- trigonal Pt2NiCu9 (space group P-3m1), (0001)-oriented surface, 18.8 Å thick: r2SCAN+rVV10 calculated bandgap 0.00 eV
- orthorhombic GaAlBAs3 (space group Imm2), (100)-oriented surface, 7.5 Å thick: r2SCAN+D3(BJ) calculated bandgap 0.33 eV
- monoclinic Ba2Ca3Ag2 (space group C2/m), (110)-oriented surface, 8.4 Å thick: HSE12s calculated bandgap 0.00 eV
- tetragonal BaIrRhB2 (space group I-4m2): HSE12s calculated bandgap 0.00 eV
- tetragonal TiNb7 (space group I4/mmm), (100)-oriented surface, 6.9 Å thick: PBEsol calculated bandgap 0.00 eV; vs expt.: bulk Nb0.875Ti0.125 (alloy, Im-3m): band gap = 0 eV (a metal, no gap)
- Ti3TaRu2 (space group P4/mmm), (110) surface, 6.5 Å film: HSE06 calculated bandgap 0.00 eV
- Sc3Ru2Pt, (101) thin film, thickness ≈ 12 Å, indexed as {310} in the underlying cubic cell: PBEsol calculated bandgap 0.00 eV
- Pb2SnSSe2 (space group P-3m1): r2SCAN calculated bandgap 0.28 eV
- rhombohedral Pt3Cu4 (space group R3m), (11-20)-oriented surface, 4.0 Å thick: HSE06 calculated bandgap 0.00 eV
- hexagonal MgScGa (space group P63/mmc), (10-10)-oriented surface, 12.3 Å thick: HSE06 calculated bandgap 0.00 eV
- InAu2Sb (space group R-3m), (11-20) surface, 6.3 Å film: PBEsol+D3 calculated bandgap 0.00 eV
- stannite Ag2CdGeSe4 (space group I-42m), (100)-oriented surface, 14.7 Å thick: PBEsol calculated bandgap 0.65 eV
- InGaP2 (space group Cm), (010) surface, 6.0 Å film: HISS calculated bandgap 1.39 eV; vs expt.: bulk InGaP2 (alloy, F-43m): band gap = 1.9 eV (295 K)
- tetragonal Ti4In2C (space group I41/amd), (001)-oriented surface, 12.7 Å thick: r2SCAN+rVV10 calculated bandgap 0.00 eV
- tetragonal K2MgH4 (space group I4/mmm), (100)-oriented surface, 10.0 Å thick: optB88-vdW calculated bandgap 3.15 eV
- tetragonal AuSn5P4 (space group I4/mmm): HSEsol calculated bandgap 0.00 eV
- trigonal lithium hexafluorozirconate: PBEsol calculated bandgap 6.86 eV
- triclinic Ta3W2Mo2 (space group P-1): HSE06 calculated bandgap 0.00 eV
- tetragonal TiAuAl (space group I4mm), (100)-oriented surface, 8.8 Å thick: r2SCAN calculated bandgap 0.00 eV
- tetragonal RuPtNi2 (space group P4/mmm), (110)-oriented surface, 11.2 Å thick: HSE06 calculated bandgap 0.00 eV
- trigonal CsRbZn2P2 (space group P-3m1), (11-20)-oriented surface, 4.1 Å thick: HISS calculated bandgap 1.99 eV
- orthorhombic Au6CuAl2 (space group Fmmm), (001)-oriented surface, 18.6 Å thick: HSE06 calculated bandgap 0.00 eV
- LaIr2Al2, (100) thin film, ~8 Å thick, indexed on the ordered crystal's axes: HSE06 calculated bandgap 0.00 eV
- triclinic Mg2HfTiP4 (space group P-1): HSE06 calculated bandgap 0.00 eV
- monoclinic RbNaMgO2 (space group C2/c), (001)-oriented surface, 6.9 Å thick: HSE06 calculated bandgap 2.79 eV
- tetragonal Ti2Ag (space group I4/mmm), (100)-oriented surface, 5.8 Å thick: r2SCAN calculated bandgap 0.00 eV
- monoclinic La4SnPbO10 (space group P2/m): GW (G0W0 from PBE) calculated bandgap 2.25 eV
- orthorhombic Pd3Se2 (space group Cmcm): SOGGA calculated bandgap 0.00 eV
- orthorhombic MgHN (space group Ama2), (110)-oriented surface, 8.8 Å thick: WC calculated bandgap 2.14 eV
- orthorhombic MgRhSi2 (space group Cmcm): HSE06 calculated bandgap 0.00 eV
- BeZn3Te4 (space group I-42m): r2SCAN calculated bandgap 2.29 eV
- Cs2TeI4 (space group I4/mmm): HSE06 calculated bandgap 2.46 eV